With DFT (LDA), we obtain for Sb6Se2Te7 (space group No. 12) (remark: doubtful: it includes the strain energy of another functional's geometry) a formation enthalpy of -0.12 eV per atom.

Calculations on BAs (space group No. 194) with r2SCAN+rVV10 yield a V/N of 18.4 Å^3/atom. Experimentally, BAs (F-43m) has a volume of 13.63 Å³/atom (diffraction).

With DFT (PBE), we obtain for Sr2TiNbO6 (space group No. 123) ([001] axis strained uniaxially by +1.2%) a calculated bandgap energy of 0.00 eV.

With PBE+D3(BJ), we obtain for Se3As2S11 (space group No. 2) ([001] axis strained uniaxially by -0.8%) a calculated bandgap energy of 0.78 eV.